VCrB₂ (Amm2, #38) (under 10 GPa pressure) was studied in PET-MAD-S 1.6 (machine-learned potential), where its softest optical mode frequency at q = 0 (negative if unstable) equals 295.4 cm-1.
NaRuF₆ (P312, #149) was studied in r2SCAN+SOC, where its calculated electronic band gap equals 1.99 eV.
HfTaNbAu (F4̄3m, #216) was studied in OFR2, where its formation energy per atom equals -0.08 eV/atom.
CdSbP (P3m1, #156) was studied in sX-LDA (remark: doubtful), where its mean carrier speed at the Fermi energy equals 9.368 10⁵ m/s.
Ca₄TeSBr₂ (P2/m, #10) was studied in r2SCAN meta-GGA, where its density of states within about 0.4 eV of the Fermi energy equals 0.468 states/eV per atom and its max. Γ phonon freq. (computed cell) equals 260.7 cm-1.
Within DFT (PBEsol), Cs₄H₄SeS₃ (Cm, #8) (remark: doubtful) is found to have a hole effective mass (harmonic mean over directions) of 1.062 mₑ.
Sr2AuCoSi2 (P-4m2) was studied in SevenNet-0 (machine-learned potential) (remark: not the ground state; doubtful: it relaxed to a cell whose proportions differ from the given one's by over 8%), where its formation energy per atom equals -0.37 eV/atom.
Within SevenNet-l3i5 (machine-learned potential), Y2SnN (R-3m) is found to have a volume of 20.9 Å³/atom.
KScC₂O₆ (R3̄, #148) was studied in HSE06+BSE, where its Eb^exc of the direct-exciton ground state equals 1.706 eV, its energy of the lowest optically active exciton equals 4.836 eV and its 589 nm refractive index with excitonic contributions included equals 1.795.
In the lab, unstrained MoO3 (orthorhombic alpha-MoO3, Pnma) shows a band gap of 3.2 eV. Within AM05, β′-molybdenum(VI) oxide (shear strain of +6.75% between the [010] and [001] directions) is found to have a calculated electronic band gap of 1.72 eV.
VWSi₂C₄ (P3m1, #156) (fixed NbWSi₂C₄ cell) was studied in DFT (PBEsol), where its calculated electronic band gap equals 0.00 eV.
Within G0W0+BSE, MgSc2GeO6 (R-3) (on the lattice of MgY2GeO6) is found to have an Eb^exc of the direct-exciton ground state of 0.654 eV, an energy of the lowest optically active exciton of 6.421 eV and a 589 nm refractive index with excitonic contributions included of 2.030.
Within DFT (PBEsol), Ga₃AlN₃As (P3m1, #156) (shear strain of +1.2% between the [11̄00] and [112̄0] directions) is found to have a density of states within about 0.2 eV of the Fermi energy of 0.134 states/eV per atom, an energy relative to the unstrained structure of 0.520 meV/atom and a shear stress component of 1.016 GPa.
SrPdCd4 (F-43m) was studied in r2SCAN meta-GGA, where its volume equals 22.3 Å³/atom.
Within r2SCAN-L, TiGaAl₂ (I4/mmm, #139) (fixed ZrGaAl₂ cell) is found to have a calculated electronic band gap of 0.00 eV.
Within r2SCAN+D3(BJ)-ATM, Ti₂SiGeO₈ (I4̄m2, #119) (remark: doubtful) is found to have a hole effective mass (harmonic mean over directions) of 1.921 mₑ.